First-principles data

GGA-PBEsol run on AgBi2S3Br (P2_1/m) finished: mean electron mass = 0.30 electron masses
GGA-PBEsol run on NaAgClBr (R3m), (11-20) surface, 4.1 Å film finished: electron affinity = 3.14 eV
SevenNet-0 (machine-learned potential) run on Sr2AgAuP2 (P-6m2), neutral P-on-Ag antisite, 24-atom cell, from the pure elements finished: defect formation energy = 0.38 eV
PET-OMat-S (machine-learned potential) run on Sr3P4 (Fdd2) finished: volume = 26.4 Å³ per atom [experiment: volume = 25.90 Å³/atom (diffraction)]
r²SCAN run on Cu3Ti-type Cu3Sn finished: lattice constant a = 4.287 Å, lattice constant b = 5.484 Å, lattice constant c = 4.786 Å, density = 9.129 g/cm³, mean distance to the nearest neighbour = 2.612 Å, shortest distance between two atoms = 2.580 Å [experiment: a = 4.32, b = 5.49, c = 4.74 Å (diffraction, on the paper's own axes), density = 8.9 g/cm³ (orthorhombic Cu3Ti type)]
GGA-PBEsol run on rock-salt PbSe (Fm-3m), (001) surface, 9.2 Å film finished: surface energy = 0.29 J/m²
GGA-PBEsol run on Sc6CdIn (P-6m2), point defect Hg_In, 1 in 6 finished: substitution energy = 0.16 eV
r²SCAN run on PtCuAl3 (P3m1), point defect Ni_Cu, 1 in 6 finished: density of states within about 0.4 eV of the Fermi level = 0.181 states/eV per atom
GGA-PBE run on (11-20)-oriented GaP surface (R-3m), 5.8 Å film finished: mean distance to the nearest neighbour = 2.287 Å, distance between the film's outermost nuclei = 4.305 Å, shortest distance between two atoms = 2.179 Å
GGA-PBE run on (001)-oriented Cu surface (Fm-3m), 10.7 Å film (remark: doubtful) finished: density of states within about 0.2 eV of the Fermi level = 0.268 states/eV per atom
PBE+D3(BJ) run on In4Se3S (P3m1), under +1% of biaxial strain in the (0001) plane finished: lattice constant a = 4.035 Å, lattice constant c = 16.50 Å
PBE0@PBE run on (110)-oriented NaCl-type BaS surface, 11.4 Å film finished: ionization potential = 4.77 eV [experiment: BaS (cubic, Fm-3m): ionisation energy = 4.9 eV (298 K, photoelectric threshold)]
PBE0@PBE run on KF (Fm-3m), (001) surface, 13.5 Å film finished: theoretical smallest direct gap = 7.778 eV [experiment: bulk KF (Fm-3m): band gap = 11.0 eV]
LDA run on (0001)-oriented delta-Ni2Al3 surface, 14.8 Å film (remark: doubtful) finished: density of states within about 0.2 eV of the Fermi level = 0.245 states/eV per atom
GGA-PBEsol run on CrMnTe2 (P-3m1) finished: lattice constant a = 4.086 Å, lattice constant c = 5.800 Å, density = 7.170 g/cm³, mean distance to the nearest neighbour = 2.761 Å, shortest distance between two atoms = 2.753 Å
HSE06@PBE run on (110)-oriented zinc-blende AlAs surface (F-43m), 10.1 Å film finished: ionization potential = 5.73 eV [experiment: AlAs (F-43m): ionisation energy = 6 eV]